First-principles data

crystal  space group  case  theory  remark  result  lab value
Al2Zn3S6  #146  -  HSE06  -  calculated widest gap near the Fermi level 3.815 eV; calculated gap between filled and empty levels 3.815 eV  -
ZnMg3O4  #221  neutral H in an interstitial position (H_i), calculated in a cell of 32 atoms  LDA  -  calculated widest gap near the Fermi level 1.575 eV; calculated gap between filled and empty levels 0.000 eV  -
BiSbSe2Te  -  neutral Se vacancy (next to 2 Bi and 1 Sb) in a sheet, 20-atom cell  HSE06@PBE  -  calculated widest gap near the Fermi level 0.660 eV; calculated gap between filled and empty levels 0.660 eV  -
Mo2S2SeTe  #156  -  r²SCAN+rVV10  -  calculated widest gap near the Fermi level 0.368 eV; calculated gap between filled and empty levels 0.368 eV  -
CdPb2I6  #156  substitutional Ag on the Pb site (Ag_Pb) (site 1 of 2), 1 out of 8  HSEsol  -  calculated widest gap near the Fermi level 2.596 eV; calculated gap between filled and empty levels 0.000 eV; net spin moment of the cell 1 μB; largest spin moment on one atom 0.151 μB  -
Y2Sc2AlN5  Cm  neutral Al-on-Y antisite (site 1 of 2), 30-atom cell  HSE06  -  calculated widest gap near the Fermi level 1.674 eV; calculated gap between filled and empty levels 1.674 eV  -
GaInO3  #155  substitutional Ge on the Ga site (Ge_Ga), Ge doping level: 25%  LDA  -  calculated widest gap near the Fermi level 0.771 eV; calculated gap between filled and empty levels 0.000 eV  undoped GaInO3 (β-Ga2O3 type, C2/m): band gap = 3.3 eV (approximate)
Zn2Cd4S3Se3  #156  neutral Se interstitial (Se_i), calculated in a cell of 36 atoms  PBE  -  calculated widest gap near the Fermi level 0.325 eV; calculated gap between filled and empty levels 0.325 eV  -
GaScO3  #12  substitutional N on the O site (N_O) (next to 1 Ga and 2 Sc), N doping level: 8.33%  PBEsol  -  calculated widest gap near the Fermi level 2.174 eV; calculated gap between filled and empty levels 0.634 eV  -
2H ε-GaSe  -  neutral H in an interstitial position (H_i), calculated in a cell of 32 atoms  PBE+D3(BJ)  doubtful: the moment doesn't fit the electron count, so bands are partly filled on this k-mesh  calculated widest gap near the Fermi level 0.605 eV; calculated gap between filled and empty levels 0.000 eV  undoped GaSe (P-6m2): band gap = 2.03 eV (300 K, quoted from Bube 1960)
SnSi5C6  R3  neutral Si vacancy (site 3 of 3), 24-atom cell  PBEsol0  doubtful: the moment doesn't fit the electron count, so bands are partly filled on this k-mesh  calculated widest gap near the Fermi level 1.609 eV; calculated gap between filled and empty levels 0.000 eV; net spin moment of the cell 1.496 μB; largest spin moment on one atom 0.372 μB  -
NaLiC2  C2  neutral C vacancy (site 3 of 3), 24-atom cell  PBE  -  calculated widest gap near the Fermi level 0.810 eV; calculated gap between filled and empty levels 0.644 eV  -
GaAlAs2  C2  Zn substituting for Ga (site 1 of 2), 16.7% Zn  PBE  -  calculated widest gap near the Fermi level 0.916 eV; calculated gap between filled and empty levels 0.000 eV  -
MgGeO3  #12  neutral Ge-on-Mg antisite (Ge_Mg), calculated in a cell of 30 atoms  B3LYP  doubtful  calculated widest gap near the Fermi level 2.620 eV  undoped MgGeO3 (Pbca): optical gap = 5.68 eV (polycrystal, 295 K, diffuse reflectance)
Ge3Si3N8  #6  -  PBE  -  calculated widest gap near the Fermi level 2.997 eV; calculated gap between filled and empty levels 2.997 eV  -
In3GaS6  R3  neutral Xe interstitial, 30-atom cell  HSE06  doubtful: the cells may differ in a second way, such as a distortion that only some of them made, so their differences needn't come from the stated change  calculated widest gap near the Fermi level 1.366 eV; calculated gap between filled and empty levels 1.366 eV  -